Simulation summary

Al6PAs3Sb2 (P3m1, no. 156), -0.8% biaxial strain parallel to (10-10) / PBE / cell parameter along the c axis: 20.28 Å / volumetric mass density: 3.676 g/cm^3 / mean NN distance: 2.485 Å / minimum first-shell distance around Al: 2.383 Å / distance from aluminum to the furthest atom in its first coordination sphere: 2.674 Å / strain component in the direction normal to (10-10): 0.505 %
rutile GeO2 (P42/mnm), -1% biaxial strain in the (100) plane / PBE / cell parameter along the c axis: 2.879 Å / volumetric mass density: 5.989 g/cm^3 / mean NN distance: 1.891 Å / minimum first-shell distance around O: 1.891 Å / distance from oxygen to the furthest atom in its first coordination sphere: 1.950 Å / strain component in the direction normal to (100): 1.144 % [lab value: unstrained GeO2 (rutile, P42/mnm): a = 4.403, c = 2.866 Å; unstrained GeO2 (tetragonal, P42/mnm): density = 6.239 g/cm³ (298 K)]
Ta4AsBr (P4mm, no. 99) / PBE (remark: doubtful) / cell parameter along the c axis: 10.94 Å
barium lead titanium oxide BaPbTi2O6 (P4mm, no. 99) / PBE (remark: doubtful) / cell parameter along the c axis: 4.720 Å
Hg3Zn2Se2Te3 (R3m, no. 160), -1.2% uniaxial deformation along [11-20] / PBE / cell parameter along the c axis: 54.92 Å / volumetric mass density: 6.771 g/cm^3 / mean NN distance: 2.667 Å / minimum first-shell distance around Se: 2.483 Å / distance from selenium to the furthest atom in its first coordination sphere: 2.728 Å / mean lateral strain ε_lat: 0.398 %
BN (P63/mmc), -0.5% biaxial strain in the (0001) plane / rVV10 (remark: doubtful) / cell parameter along the c axis: 6.685 Å [lab value: unstrained BN (hexagonal (B12), P63/mmc): a = 2.51, c = 6.7 Å]
C14 ScFe2 (P63/mmc), -2% biaxial strain in the (10-10) plane / PBEsol / cell parameter along the c axis: 7.763 Å / volumetric mass density: 6.689 g/cm^3 / mean NN distance: 2.501 Å / minimum first-shell distance around Fe: 2.332 Å / distance from iron to the furthest atom in its first coordination sphere: 2.455 Å / strain component in the direction normal to (10-10): 1.476 % [lab value: unstrained ScFe2 (P63/mmc): a = 4.974, c = 8.135 Å (300 K, powder XRD)]
Mg6Zn2CN (P4/mmm, no. 123), -1.6% biaxial strain parallel to (100) / PBE / cell parameter along the c axis: 8.571 Å / volumetric mass density: 3.111 g/cm^3 / mean NN distance: 2.316 Å / minimum first-shell distance around N: 2.114 Å / distance from nitrogen to the furthest atom in its first coordination sphere: 2.201 Å / strain component in the direction normal to (100): 1.206 %
WC-type NbN (P-6m2), -0.8% biaxial strain in the (10-10) plane / PBE / cell parameter along the c axis: 2.858 Å / volumetric mass density: 8.216 g/cm^3 / mean NN distance: 2.223 Å / minimum first-shell distance around Nb: 2.223 Å / distance from niobium to the furthest atom in its first coordination sphere: 2.231 Å / strain component in the direction normal to (10-10): 0.475 % [lab value: unstrained NbN (WC type, P-6m2): a = 2.95, c = 2.772 Å (N-deficient, NbN0.80-NbN0.90); unstrained NbN (hexagonal): density = 8.43 g/cm³]
Hg-1223 (HgBa2Ca2Cu3O8), +2.4% uniaxial deformation along [100] / PBEsol / cell parameter along the c axis: 15.82 Å / volumetric mass density: 6.153 g/cm^3 / mean NN distance: 2.094 Å / minimum first-shell distance around Ca: 2.443 Å / distance from calcium to the furthest atom in its first coordination sphere: 2.517 Å / mean lateral strain ε_lat: -0.699 % [lab value: unstrained HgBa2Ca2Cu3O8 (Hg-1223, P4/mmm): a = 3.85, c = 15.78 Å]
RuAl2 intermetallic (I4/mmm, no. 139), +2% uniaxial deformation along [100] / PBE / cell parameter along the c axis: 8.421 Å / volumetric mass density: 6.073 g/cm^3 / mean NN distance: 2.617 Å / minimum first-shell distance around Ru: 2.617 Å / distance from ruthenium to the furthest atom in its first coordination sphere: 3.213 Å / mean lateral strain ε_lat: -0.545 % [lab value: unstrained RuAl2 (Fddd): density = 6.206 g/cm³ (X-ray)]
Mo2FeB2 (molybdenum iron boride) (P4/mbm, no. 127), +2% uniaxial deformation along [100] / PBEsol / cell parameter along the c axis: 3.119 Å / volumetric mass density: 8.689 g/cm^3 / mean NN distance: 2.114 Å / minimum first-shell distance around Mo: 2.305 Å / distance from molybdenum to the furthest atom in its first coordination sphere: 2.320 Å / mean lateral strain ε_lat: -0.601 % [lab value: unstrained Mo2FeB2 (P4/mbm): a = 5.79, c = 3.146 Å (powder XRD), density = 8.441 g/cm³]
Cu12AlZnBi2 intermetallic (P-6m2, no. 187), -0.8% uniaxial deformation along [11-20] / PBEsol / cell parameter along the c axis: 8.405 Å / volumetric mass density: 9.668 g/cm^3 / mean NN distance: 2.554 Å / minimum first-shell distance around Al: 2.621 Å / distance from aluminum to the furthest atom in its first coordination sphere: 2.757 Å / mean lateral strain ε_lat: 0.311 %
lithium tantalum niobium oxide Li2TaNbO6 (R3, no. 146), +1.6% uniaxial deformation along [11-20] / PBEsol / cell parameter along the c axis: 13.74 Å / volumetric mass density: 6.005 g/cm^3 / mean NN distance: 1.934 Å / minimum first-shell distance around Li: 2.046 Å / distance from lithium to the furthest atom in its first coordination sphere: 2.310 Å / mean lateral strain ε_lat: -0.319 %
Ga3AlAsSb3 (P3m1, no. 156), +1% biaxial strain parallel to (10-10) / PBE / cell parameter along the c axis: 14.34 Å / volumetric mass density: 4.854 g/cm^3 / mean NN distance: 2.622 Å / minimum first-shell distance around Sb: 2.666 Å / distance from antimony to the furthest atom in its first coordination sphere: 2.727 Å / strain component in the direction normal to (10-10): -0.564 %
gallium vanadium nitride Ga3V3N8 (P-6, no. 174), +1.6% uniaxial deformation along [11-20] / PBEsol / cell parameter along the c axis: 3.128 Å / volumetric mass density: 4.363 g/cm^3 / mean NN distance: 1.791 Å / minimum first-shell distance around V: 1.732 Å / distance from vanadium to the furthest atom in its first coordination sphere: 1.873 Å / mean lateral strain ε_lat: -0.611 %